| compound | symmetry | case | functional | remark | volume [Å^3/atom] | expt. |
|---|---|---|---|---|---|---|
| hexagonal CFKMnO3 | P-6m2, #187 | - | PET-OMat-S (machine-learned potential) | not the ground state | 14 | - |
| orthorhombic ordered Sr0.5Ca0.5ZrO3 | Imm2, #44 | at 20 GPa | SevenNet-0+D3(BJ) (machine-learned potential) | - | 12 | - |
| rhombohedral lead tin phosphide PbSnP2 | R3m, #160 | +1.5% (0001) biaxial strain | PET-MAD-S 1.6+D3(BJ) (machine-learned potential) | - | 32 | - |
| orthorhombic Ir-Pt compound IrPt2 | Immm, #71 | +1% (001) biaxial strain | PBE | - | 15 | - |
| rhombohedral ruthenium cobalt nickel silicide RuCo2Ni2Si10 | R3m, #160 | +1.2% (0001) biaxial strain | PBEsol | - | 13 | - |
| Ga4P3N | P-43m | - | LDA | - | 17 | - |
| rhombohedral CGeOSn | R3m, #160 | - | SevenNet-0 (machine-learned potential) | - | 15 | - |
| monoclinic indium gallium oxide InGaO3 | C2/m, #12 | - | PBEsol | - | 12 | InGaO3 (P63/mmc): volume 11.42 Å³/atom (diffraction) |
| tetragonal ordered InSb0.5As0.5 | P-4m2, #115 | - | PBE | - | 33 | - |
| monoclinic lithium silver aluminum oxide LiAg3Al4O8 | C2, #5 | - | PBEsol | - | 12 | - |
| bcc Fe | Im-3m, #229 | - | r²SCAN | - | 12 | volume 11.78 Å³/atom (298 K, diffraction) |
| trigonal Al4CN3Ti8 | P-3m1, #164 | +1% (0001) biaxial strain | r²SCAN | - | 13 | - |
| CaZnPF | P-6m2 | at 6 GPa | PET-MAD-S 1.6 (machine-learned potential) | - | 21 | - |
| orthorhombic CdPbSeTe | Pmm2, #25 | - | PW91 | - | 38 | - |
| Ba2ZrTiO6 | P4/mmm | -1% biaxial strain in the (110) plane | PBEsol | - | 13 | - |
| monoclinic Co-Pd-Ni compound Co5PdNi | Cm, #8 | +2% (001) biaxial strain | EAM (force field) | - | 12 | - |